Calculated properties

Compound & Symmetry & System & Method & Remark & Result & measured \\
\hline
Be3Ga & #187 & - & revPBE & doubtful & mean Fermi velocity 11.85 10⁵ m/s & - \\
Cd2ZnS2Se & #44 & - & Stillinger-Weber (force field) & - & volume 24.1 Å³/atom & - \\
Y3Co6Sb5 & Pmmn & - & GGA-PBE & - & net moment 0.25 μB/atom & - \\
cubic zinc sulfide & - & under biaxial strain of -1.2% in the (001) plane & revPBE & - & mean electron mass 0.18 m_e & unstrained ZnS (zincblende, F-43m): electron mass = 0.34 m_e (average mass at zone centre) \\
C15 ScAl2 & - & - & GGA-PBEsol & - & volume 17.8 Å³/atom & - \\
GeSi2O6 & C222 & +3% uniaxial strain along [001] & GGA-PBE & - & mean electron mass 0.54 m_e & - \\
zinc-blende AlP & F-43m & +3% uniaxial strain along [001] & GGA-PBEsol & - & volume 20.6 Å³/atom & - \\
BiSc3Se2Te4 & R3m & - & PBE+D3(BJ) & - & density 5.999 g/cm³; mean distance to the nearest neighbour 2.838 Å; lattice constant a 4.055 Å; lattice constant c 59.01 Å; mean distance from the Sc site to its 6 nearest neighbours 2.861 Å & - \\
Sr2RuTiO6 & #87 & - & MACE-MPA-0 (machine-learned potential) & without LO-TO splitting & top optical phonon 697 cm-1 & - \\
tin & #139 & - & GFN1-xTB (tight binding) & - & shear modulus (Hill average) 11.75 GPa; Young's modulus (Hill average) 32.81 GPa; elastic constant C11 62.12 GPa; elastic constant C12 43.05 GPa; elastic constant C13 45.88 GPa; elastic constant C33 88.39 GPa & Sn (β (tetragonal), I41/amd): Young's modulus = 44 GPa; Sn (β, I41/amd): shear modulus = 18.4 GPa (293 K) \\
Ga2Al2P3As & #6 & under biaxial strain of +1.2% in the (100) plane & GFN1-xTB (tight binding) & - & energy relative to the unstrained cell 2.739 meV/atom; mean in-plane stress, positive in tension 1.662 GPa & - \\
V2SnSiH2 & Pmm2 & - & PET-OMat-S (machine-learned potential) & - & volume 11.4 Å³/atom & - \\
corundum-type titanium(III) oxide & - & under biaxial strain of +1% in the (10-10) plane & LDA & - & volume 10.0 Å³/atom & unstrained Ti2O3 (R-3c): volume = 10.44 Å³/atom (diffraction) \\
MnMoPAs & P3m1 & - & GGA-PBEsol & not the ground state & density 7.613 g/cm³; mean distance to the nearest neighbour 2.359 Å; lattice constant a 3.228 Å; lattice constant c 6.205 Å; mean distance from the Mo site to its 6 nearest neighbours 2.503 Å & - \\
Ga3AlP4 & #156 & uniaxial strain ∥ [0001]: -2% & HSE06@PBE & - & computed band gap 2.14 eV & - \\
In4GaAl2Sb7 & #160 & - & LDA & - & volume 31.7 Å³/atom & - \\
WTi3O8 & C2/m & - & r²SCAN & - & lattice constant a 9.326 Å; lattice constant b 5.941 Å; lattice constant c 4.656 Å; density 5.864 g/cm³; mean distance to the nearest neighbour 1.969 Å; β of the conventional cell 90.85 ° & - \\
Sc3GaN4 & #12 & - & GGA-PBEsol & - & bulk modulus 212 GPa & - \\
In3GaS4 & I422 & at 0.5 GPa & GGA-PBE & - & lattice constant a 7.711 Å; lattice constant c 6.597 Å; density 4.592 g/cm³; mean distance to the nearest neighbour 2.704 Å; mean distance from the S site to its 2 nearest neighbours 2.507 Å & - \\
rock-salt zirconium monophosphide & - & at 7.5 gigapascals & GGA-PBEsol & - & density of states within about 0.2 eV of the Fermi level 0.426 states/eV per atom; mean Fermi velocity 8.264 10⁵ m/s & - \\
BSbO4 & #181 & - & HSEsol & doubtful: it includes the strain energy of another functional's geometry & energy relative to the P3121 structure 128.0 meV/atom & - \\
LiW2O4 & Fd-3m & at 3 GPa & PET-OMat-S (machine-learned potential) & - & volume 12.6 Å³/atom & - \\
rock-salt lanthanum arsenide & - & - & GGA-PBEsol & - & longitudinal speed of sound in a polycrystal 4.585 km/s; transverse speed of sound in a polycrystal 2.659 km/s; elastic Debye temperature 285.9 K & - \\
aluminum thiophosphate & #112 & biaxially strained by +3% in the (001) plane, cell otherwise fixed & rev-vdW-DF2 & - & lowest optical phonon at the zone centre (negative if imaginary) 62.11 cm⁻¹ & - \\